Computed values

According to HSE06, ZrSn3O8 (I-42m) has a calculated band gap Eg of 3.5 eV.
At the r2SCAN level, MgZn4S5 (I-4) shows a conduction-band effective mass of 0.21 mₑ.
According to PET-OMat-S (machine-learned potential), Co2NiIn3 (C2/m) has a bulk modulus of 100 GPa.
According to PBEsol, CaTiF6 (calcium fluorotitanate) (Fm-3m) (ε_[110] = -1%, uniaxial) has an εs of 6.
According to r²SCAN+D4, InGaSSe (R3m) has a formation enthalpy of -0.7 eV atom⁻¹.
According to LDA, InAl4Sb4As (R3m) has a formation enthalpy of -0.2 eV atom⁻¹.
At the HSE06 level, PbCl2F (I4/mmm) shows a directionally averaged hole effective mass (harmonic mean) of 0.488 mₑ.
According to SevenNet-0 (machine-learned potential), Cs2Rb6TeSe3 (Fmm2) has a vt (polycrystal) of 1.230 km/s and a Debye temperature from elastic constants of 112.4 K.
According to PET-OMAD-S (machine-learned potential), Ba2LaNbO6 (I4/m) (ε_[100] = -1.6%, uniaxial) has a softest optical mode frequency at q = 0 (negative if unstable) of -76.79 cm⁻¹.
According to RPA@r²SCAN, SrTe (strontium monotelluride) (P6_3/mmc) has an energy relative to the rock-salt phase of 60.61 meV/atom.
At the B3LYP level, wurtzite magnesium telluride shows a calculated smallest valence-to-conduction band gap at the same k-point of 3.755 eV. In experiments on it, the band gap is 3.49 eV (β, wurtzite, direct).
According to PBEsol, delafossite ScCuO2 (R-3m) (-2.4% uniaxial strain along [1-100]) has a calculated band gap Eg of 2.1 eV. In experiments on unstrained ScCuO2 (3-layer polytype, R-3m), the optical gap is 3.88 eV (powder, UV-vis absorption spectra).
According to PET-OMAD-S (machine-learned potential), AgCu8 (I4/mmm) (remark: without LO-TO splitting) has a highest-frequency Γ mode without LO–TO splitting of 250 cm⁻¹.
According to optB88-vdW, Fe3Cu3Sb2As (P-6) (remark: not the ground state; doubtful: it includes the strain energy of another functional's geometry) has a formation enthalpy of 0.3 eV atom⁻¹.
At the r2SCAN level, Mg2Zn5STe6 (R3m) shows an average volume per atom of 29 Å³ per atom.
At the DSH level, Ga2AlP3 (P3m1) shows a calculated smallest valence-to-conduction band gap at the same k-point of 2.585 eV.
According to LDA, LiZnP (lithium zinc phosphide) (P6_3mc) has a calculated smallest valence-to-conduction band gap at the same k-point of 1.113 eV.
At the r2SCAN level, SrPdP (I4_1md) (uniaxially strained by -1.5% along [100], zero transverse strain) (remark: without LO-TO splitting) shows a highest-frequency Γ mode without LO–TO splitting of 312 cm⁻¹.
According to PET-MAD-S 1.6 (machine-learned potential), NaLiSn2Br6 (R3) has an average volume per atom of 32 Å³ per atom.
According to HSE06, Sr2Cu2CoO2S2 (I4/mmm) has a largest local spin magnetic moment μ_spin of 2.426 Bohr magnetons. When it is measured, the ordered moment is 3.81 μB (for Co, powder neutron diffraction).
At the PBEsol level, In2Ga2PAs3 (R3m) (external pressure of 2 GPa) (remark: without LO-TO splitting) shows a highest-frequency Γ mode without LO–TO splitting of 329 cm⁻¹.
According to HSE06, CdSe (cadmium(II) selenide) (P6_222) has an average volume per atom of 26 Å³ per atom. Experimentally, CdSe (P63mc) has a volume of 28.05 Å³/atom (diffraction).
At the HSE06 level, BaCaBiF (P4/nmm) shows a calculated smallest valence-to-conduction band gap at the same k-point of 1.699 eV.
According to HSE12, CuF3 (copper trifluoride) (R-3c) (remark: doubtful) has an average volume per atom of 13 Å³ per atom.
At the r2SCAN level, Ga4BAs5 (R3m) (ε_[11-20] = -0.5%, uniaxial) shows an energy relative to the unstrained structure of 0.209 meV/atom and a tension-positive uniaxial stress of -0.639 GPa.
At the HSE06 level, RuIrO4 (Cmmm) shows a DOS within ~0.4 eV of EF of 0.286 states/eV per atom.
At the HSE12s level, NaBiSe2 (R-3m) (same cell size and shape as NaErSe2) shows a calculated smallest valence-to-conduction band gap at the same k-point of 1.858 eV.
At the MACE-MPA-0 (machine-learned potential) level, Mn2SnNi9 (P-3m1) shows a polycrystalline shear modulus in the Voigt-Reuss-Hill approximation of 89.93 GPa, a Young's modulus (Voigt–Reuss–Hill average) of 231.9 GPa, an elastic stiffness coefficient c11 of 324.3 GPa, an elastic stiffness coefficient c12 of 125.1 GPa, an elastic stiffness coefficient c13 of 104.6 GPa and an elastic stiffness coefficient c33 of 331.5 GPa.
At the PBEsol level, CaHfNi2 (P4/mmm) shows a formation enthalpy of -0.3 eV atom⁻¹.
According to PET-OMat-S (machine-learned potential), Sn2Ge7Si3 (P3m1) has an elastic stiffness coefficient c44 of 32.47 GPa, a Voigt-Reuss-Hill Poisson ratio ν_VRH of 0.229, an empirical-model Hv of 5.546 GPa, an aggregate compressional wave velocity VP of 4.759 km/s, a vt (polycrystal) of 2.822 km/s and a Debye temperature from elastic constants of 318.6 K.
At the PBEsol level, Ag3VS3Se (R3m) shows an elastic stiffness coefficient c13 of 23.22 GPa, an elastic stiffness coefficient c33 of 36.34 GPa, an elastic stiffness coefficient c44 of 16.07 GPa, a Voigt-Reuss-Hill Poisson ratio ν_VRH of 0.322, an aggregate compressional wave velocity VP of 3.173 km/s and a vt (polycrystal) of 1.625 km/s.
At the HSE06 level, Na5InO4 (C2/m) (remark: doubtful) shows a directionally averaged hole effective mass (harmonic mean) of 1.723 mₑ.